First-principles data

Task: estimate the DFT-PBE result for Ni3CuAl4 (#166) ((0001) plane strained biaxially by +2%, remaining dimensions unchanged).
Answer: D(E) averaged from about 0.2 eV below to about 0.2 eV above EF 0.348 states/eV per atom

Experiment gives unstrained Ti3Al (P63/mmc) a band gap of 0 eV (metallic, no gap).
Q: What does WC give for D019 Ti3Al (+0.5% axial strain in the [0001] direction)?
A: The calculated energy gap is 0.00 eV.

Q: What does PET-OMat-S (machine-learned potential) give for LaPt3B (P6/mmm)?
A: The formation energy is -0.75 eV per atom.

Task: estimate the DFT-r2SCAN result for Hf3VC4 (Pm-3m).
Answer: mean atomic volume 11.7 Å³/atom

Task: estimate the DFT-PBE result for 3R-CuInO2 (ε_biax = +1% in the (0001) plane) (remark: doubtful).
Answer: mean in-plane stress (negative in compression) 1.608 GPa

Task: estimate the GFN1-xTB (tight binding) result for Mo3ReSe8 (#25) (remark: doubtful: it relaxed to a cell whose proportions differ from the given one's by over 8%).
Answer: lowest optical-branch frequency at the BZ center (negative for an imaginary mode) 12.01 1/cm

Q: What does DFT-PBE give for α-Mg3Bi2 (P-3m1) (remark: without LO-TO splitting)?
A: The highest optical phonon frequency at Γ is 225 1/cm.

Task: estimate the MACE-MPA-0 (machine-learned potential) result for ordered Sn0.5Si0.5O2 (#150) (remark: without LO-TO splitting).
Answer: highest optical phonon frequency at Γ 1126 1/cm

Q: What does DFT-PBE give for Ba2HfReO6 (#123)?
A: The calculated energy gap is 0.00 eV.

Q: What does DFT (LDA) give for AgCuBr2 (#156)?
A: The calculated energy gap is 0.32 eV.

Q: What does PET-OMAD-S (machine-learned potential) give for YSc3In3N7 (#160)?
A: The elastic stiffness constant C44 is 91.32 GPa, the Hill-averaged Poisson ratio is 0.254, the vL (polycrystal) is 7.054 km/s, the transverse wave speed cT in a polycrystalline solid is 4.050 km/s and the Debye temperature (elastic) is 581.9 K.

In the lab, TiO2 (P42/mnm) shows a formation enthalpy of -943.9 kJ/mol (298 K, CODATA review of thermochemical data).
Q: What does DFT-PBEsol give for fluorite TiO2?
A: The formation energy is -2.91 eV per atom.

Q: What does DFT-r2SCAN give for Ba2AlVO6 (Pmm2) (remark: doubtful)?
A: The electron band mass is 1.00 m0.

Task: estimate the RPBE result for BaSr2O3 (P-3m1) (-3% uniaxial strain along [0001], other dimensions held) (remark: without LO-TO splitting).
Answer: highest optical phonon frequency at Γ 416 1/cm

Task: estimate the PET-OMat-S (machine-learned potential) result for Mo2Ti2Si3Ge (#6).
Answer: Hill shear modulus 70.00 GPa and Hill-averaged Young's modulus 181.8 GPa

Task: estimate the DFT-PBEsol result for YSc4N5 (#166) ((0001) plane strained biaxially by -4.5%, remaining dimensions unchanged).
Answer: strain energy per atom 83.87 meV atom⁻¹ and mean in-plane stress (negative in compression) -27.48 GPa

Q: What does PBEsol+D3(BJ) give for In3As2Sb (P3m1) (remark: doubtful: it includes the strain energy of another functional's geometry)?
A: The formation energy is -0.06 eV per atom.

Q: What does DFT (LDA) give for orthorhombic TiNiSi (Pnma) (-2% biaxial strain in the (001) plane)?
A: The D(E) averaged from about 0.4 eV below to about 0.4 eV above EF is 0.478 states/eV per atom, the strain energy per atom is 11.48 meV atom⁻¹ and the mean in-plane stress (negative in compression) is -7.723 GPa.

Task: estimate the DFT-r2SCAN result for ordered Co2Ge0.5Si0.5 (#26) (FM ordering).
Answer: D(E) averaged from about 0.4 eV below to about 0.4 eV above EF 0.713 states/eV per atom, spin polarisation near the Fermi level -39.03 % and maximum site-projected spin moment 1.109 μ_B

Task: estimate the DFT-PBEsol result for anti-CdCl2-type Cs2O (R-3m) (-1.5% biaxial strain in the (0001) plane).
Answer: electron band mass 0.35 m0

Task: estimate the HSE06@PBE result for Ga6InAlN8 (P-42m) (+1% biaxial strain in the (001) plane, other dimensions held).
Answer: calculated energy gap 2.65 eV

Q: What does MS2 give for ZrMoN2 (P3m1) (remark: doubtful: it includes the strain energy of another functional's geometry)?
A: The formation energy is -0.89 eV per atom.

Task: estimate the GLLB-SC result for ordered Hf0.75Ti0.25O2 (#115).
Answer: calculated energy gap 4.20 eV

Q: What does DFT-PBEsol give for MnPd2Ni (#25) (+3.6% [100]/[010] shear strain) (remark: doubtful)?
A: The spin polarisation near the Fermi level is -10.34 %.

Task: estimate the DFT-PBEsol result for AgCuCr2O4 (C2/m) (+2.25% shear strain between [100] and [010]).
Answer: maximum site-projected spin moment 2.362 μ_B and strain energy per atom 0.452 meV atom⁻¹

Task: estimate the DFT-PBEsol result for Ru5Cu2Al3 (#10) (under an applied pressure of 15 GPa).
Answer: longest center-to-vertex distance in the Ru coordination polyhedron 2.922 angstrom and volumetric change -5.613 %

Task: estimate the HSE06@PBE result for InGa5Al2Se8 (#156).
Answer: calculated minimum direct band gap 1.595 eV

Q: What does mBJ give for Pb2TiSnO6 (Pmm2)?
A: The calculated minimum direct band gap is 2.832 eV.

Q: What does rev-vdW-DF2 give for Sn2NF (#31) (-2% axial strain in the [100] direction)?
A: The longest center-to-vertex distance in the F coordination polyhedron is 2.311 angstrom and the average strain perpendicular to the loading direction is 0.456 %.

Q: What does MACE-MPA-0 (machine-learned potential) give for GeC3O8 (#5)?
A: The mean atomic volume is 9.4 Å³/atom.

Q: What does PBE+D3(BJ) give for ordered MoS1.5Se0.5 (#156) (+1% axial strain in the [11-20] direction)?
A: The lattice constant a is 3.182 angstrom, the c lattice constant is 12.21 angstrom, the theoretical density is 5.658 g cm⁻³, the average distance from each atom to its closest neighbor is 2.419 angstrom, the shortest Mo nearest-neighbour distance is 2.394 angstrom and the longest center-to-vertex distance in the Mo coordination polyhedron is 2.523 angstrom.

Q: What does GFN1-xTB (tight binding) give for ordered Hf0.25Ti0.75S2 (#115)?
A: The bulk modulus B0 is 90 GPa.